First-principles data

compound	symmetry	system	functional	remark	calculated direct band gap [eV]	measured
Ge2 Sb1 Ta1 (11-20)	R3m, #160	3.7 Å thick film	DFT (PBEsol)	-	0.553	-
Bi2 Mg1 O6 (100)	P42/mnm, #136	9.7 Å thick film	DFT (PBEsol)	-	0.595	bulk Bi2 Mg1 O6 (P42/mnm): band gap 1.8 eV (powder, optical band gap)
Na1 Sb1 (001)	P21/c, #14	16.4 Å thick film	HSE06@PBE	-	1.271	bulk Na1 Sb1 (monoclinic, P21/c): band gap 0.8 eV (approximate)
hexagonal cadmium(II) sulfide (11-20)	-	10.3 Å thick film	PW91	-	1.763	bulk CdS (greenockite, P63mc): band gap 2.4 eV
Ga3SbAs2	P3m1	(11-20) surface, 10.4 Å film	HSEsol	-	1.310	-
Mg2Sn2As3	R3m	(11-20) surface, 8.1 Å film	DFT (PBE)	-	0.671	-
Al5 Ga1 N6 (10-10)	P31m, #157	14.1 Å thick film	HSE06@PBE	-	4.162	-
ordered In0.5Ga0.5S0.5Se0.5	P3m1, #156	2D form, 4-layer slab	DFT-LDA	-	0.746	-
CuPt-ordered InAs0.5Sb0.5 (11-20)	R3m, #160	4.5 Å thick film	DFT (PBE)	-	1.594	InAs0.5Sb0.5 (alloy, zinc blende, F-43m): band gap 0.11 eV (film, 5 K, magneto-infrared transmission)
Ta2O5	Cmmm	(110) surface, 11.1 Å film	LAK	-	3.431	bulk Ta2O5 (Amm2): band gap 4.0 eV (powder, diffuse reflectance)
bismuth oxysulphide (100)	I4/mmm, #139	3.8 Å thick film	HSE03	-	2.358	-
rock-salt CaS	Fm-3m	(001) surface, 8.5 Å film	HSE06 hybrid DFT	-	3.573	bulk CaS (NaCl structure, Fm-3m): smallest direct gap 5.34 eV (2 K, at X)
Ge1 Si5 (100)	Imm2, #44	H-passivated thin film, t = 3.9 Å	r2SCAN meta-GGA	-	2.349	-
In2Ga2AlAs5	R3m	(11-20) surface, 6.3 Å film	DFT (PBE)	-	0.683	-
geikielite (magnesium metatitanate)	-	(0001) face, 18.5 Å thick film	DFT (PBEsol)	-	3.607	bulk MgTiO3 (R-3): band gap 3.7 eV (298 K)
B2 Ga1 N3 (100)	Imm2, #44	4.1 Å thick film	r2SCAN meta-GGA	-	1.538	-
ordered Ge0.5Si0.5O2 (001)	P21, #4	7.1 Å thick film	PBE0@PBE	-	5.385	-
Na1 Sb1 Se1 Te1 (11-20)	R3m, #160	4.2 Å thick film	DFT (PBEsol)	-	1.772	-
Al2PAs	R3m	(11-20) surface, 17.9 Å film	DFT (PBE)	-	1.472	-
K1 Sb2 (010)	C2/m, #12	6.3 Å thick film	HSE06@PBE	-	0.231	-
fergusonite YNbO4	C2/c	(110) surface, 14.4 Å film	optB88-vdW	-	3.579	bulk YNbO4 (monoclinic fergusonite, C2/c): band gap 4.55 eV (powder, UV-vis diffuse reflectance)
chalcopyrite AgGaSe2	I-42d	(110) surface, 4.2 Å film	vdW-DF2	-	2.383	bulk AgGaSe2 (I-42d): band gap 1.83 eV (direct)
chalcopyrite copper aluminum telluride (110)	-	10.8 Å thick film	PBE+D3(BJ)	-	1.270	bulk CuAlTe2 (chalcopyrite, I-42d): band gap 2.06 eV (300 K)
ordered PbS0.25Se0.75	P4/mmm, #123	-	DFT (PBEsol)	doubtful: the gap is so narrow that the bands may be crossed or inverted	0.123	-